First-principles data

Within DFT (LDA), H5NCl2 (space group Imm2) (+5.4% shear strain between [010] and [001]) is found to have a computed Eg^dir of 5.233 eV.

barium calcium titanium oxide (BaCaTi₂O₆) (space group Amm2) (-3% biaxial strain in the (010) plane) was studied in DFT (r2SCAN), where its me* equals 0.84 mₑ.

Within PET-OMat-S (machine-learned potential), Ti₂MnPt₂CoAl₂ (space group C222) (C222 order) is found to have a ΔEf of -0.75 eV atom⁻¹.

magnesium beryllium cadmium telluride (MgBeCd₂Te₄) (space group P3m1) (on the lattice of MgBeZn2Te4) was studied in AM05 (remark: doubtful), where its me* equals 0.16 mₑ.

rubidium lead arsenide (RbPbAs) (space group P6₃mc) was studied in MVS, where its computed Eg^dir equals 0.986 eV.

Within DFT (r2SCAN), In5GaAs3Sb3 (space group Pmm2) (+1.5% biaxial strain in the (100) plane, other dimensions held) (remark: doubtful) is found to have an extinction coefficient k at 589 nm of 1.373.

barium zirconium lead oxide (Ba₂ZrPbO₆) (space group P4/mmm) was studied in SCAN, where its ΔEf equals -2.80 eV atom⁻¹.

LuAu2 (space group P6/mmm) (+2.4% uniaxial strain along [0001]) was studied in DFT-PBEsol, where its DOS near EF (about ±0.2 eV) equals 0.603 states/eV per atom, its avg. Fermi velocity vF equals 5.945 10⁵ m/s and its uniaxial stress (tension positive) equals 2.661 GPa.

Within MS2, Heusler MnPd₂Sn is found to have a DOS near EF (about ±0.2 eV) of 0.398 states/eV per atom, an avg. Fermi velocity vF of 7.847 10⁵ m/s, a spin polarisation in the vicinity of the Fermi level of -8.74 % and a maximum site-projected spin moment of 3.975 Bohr magnetons. Measurements on it find an ordered moment of 4.23 μB (for Mn, magnetic and neutron diffraction study).

Cu₄LiAl intermetallic (space group C2/m) (+1% uniaxial strain along [001]) was studied in vdW-DF2, where its computed E_gap equals 0.00 eV.

Within DFT-PBEsol, lead cadmium selenide (PbCd₄Se₅) (space group R3m) (on the lattice of PbCd4S5) is found to have a me* of 0.17 mₑ.

Within DFT (r2SCAN), niobium carbide (NbC) (space group Immm) is found to have an atomic volume of 11.3 A^3/atom. In experiments on NbC (Fm-3m), the volume is 11.16 Å³/atom (diffraction).

Within HSE06+D3(BJ), C₁₄H₈S₆ (space group P2₁/c) (at 3 GPa) (remark: doubtful: the cell isn't fully relaxed) is found to have a computed E_gap of 1.42 eV.

Sn₂Pb₂SeTe₃ (space group Cmmm) (at 2 GPa) was studied in DFT (r2SCAN), where its atomic volume equals 31.1 A^3/atom.

BiSe2 (space group C2/m) was studied in DFT (LDA), where its direction-averaged hole mass mh (harmonic mean) equals 0.205 mₑ.

VIr4Co3 (space group I4/mmm) was studied in DFT-PBEsol, where its net magnetic moment μ equals 0.20 μB/atom.

Within PBEsol+DMFT, NiOF₃ (space group C2/m) (-2.4% uniaxial strain along [010]) is found to have a computed E_gap of 1.51 eV.

87R-SiC (space group R3m) (+1.5% uniaxial strain along [1-100], other dimensions held) was studied in hybrid DFT (HSE06), where its computed E_gap equals 2.80 eV. Experiment gives unstrained SiC (4H, P63mc) a band gap of 3.2 eV (300 K).

Within GW (G0W0@r²SCAN), SbF3 (space group Ama2) (remark: doubtful: the result may owe much to the strain of another method's geometry) is found to have a R(589 nm) of 5.615 %, a real part of the complex refractive index at 589 nm of 1.621, a real part of the complex refractive index at 193 nm of 1.946 and an extinction coefficient k at 193 nm of 0.000. In experiments on it, the refractive index is 1.62 (at 589 nm, middle principal value).

Within N12-SX, α-WCl₆ (+2.25% shear strain between [1-100] and [11-20]) is found to have a computed E_gap of 2.87 eV.

2H-CuGaO2 (space group P63/mmc) (+2% uniaxial strain along [0001]) was studied in DFT-PBEsol (remark: doubtful), where its direction-averaged hole mass mh (harmonic mean) equals 3.329 mₑ.

Within SOGGA11, YNiCuZn intermetallic (space group R3m) (-1% uniaxial strain along [11-20]) is found to have an atomic volume of 18.5 A^3/atom.

Within DFT (r2SCAN), barium iron platinum oxide (Ba₂FePtO₆) (space group Fm3̄m) (+0.8% biaxial strain in the (110) plane) is found to have a ρ of 7.834 g/cm³, an average nearest-neighbor distance of 2.177 Å, a shortest O–neighbor distance in the first coordination shell of 2.012 Å, a distance from O to its farthest first-shell neighbor of 2.040 Å and an out-of-plane strain normal to (110) of -0.587 %.

Within DFT-PBEsol, Sr₂CoPd₃Ga₄ intermetallic (space group P4̄m2) (remark: doubtful: it relaxed to a cell whose proportions differ from the given one's by over 8%) is found to have a ΔEf of -0.58 eV atom⁻¹.

Within PBEsol+D3(BJ), potassium chloride (KCl₃) (space group R3̄m) is found to have a ΔEf of -1.15 eV atom⁻¹.

Ta2Mo5 (space group I4/mmm) was studied in PBEsol+DMFT, where its largest paramagnetic-state d-shell local moment at long times equals 0.070 Bohr magnetons, its maximum short-time (τ = 0) d-shell moment equals 1.751 Bohr magnetons and its m*/m_band equals 1.072.

SnIn4Se7 (space group P-3m1) was studied in r²SCAN+rVV10, where its ΔEf equals -0.62 eV atom⁻¹.

Within hybrid DFT (HSE06), ScMn2Ga4 (space group I4/mmm) is found to have a net magnetic moment μ of 1.02 μB/atom.

Within TPSS, Ca₂MgAg₄Al₃ intermetallic (space group P4̄m2) (remark: doubtful: it includes the strain energy of another functional's geometry) is found to have a ΔEf of -0.19 eV atom⁻¹.

Within DFT (r2SCAN), zirconium titanium selenide (Zr₃TiSe₈) (space group Immm) is found to have an atomic volume of 25.8 A^3/atom.

MgGeN₂ (space group R3̄m) (+1% uniaxial strain along [1-100], other dimensions held) was studied in DFT-PBEsol, where its E_strained − E_unstrained equals 1.128 meV per atom and its uniaxial stress (tension positive) equals 4.511 GPa.

Within DFT (r2SCAN), CoAgNi₅ intermetallic (space group R3m) is found to have a DOS near EF (about ±0.2 eV) of 1.064 states/eV per atom, a spin polarisation in the vicinity of the Fermi level of -73.44 % and a maximum site-projected spin moment of 1.989 Bohr magnetons.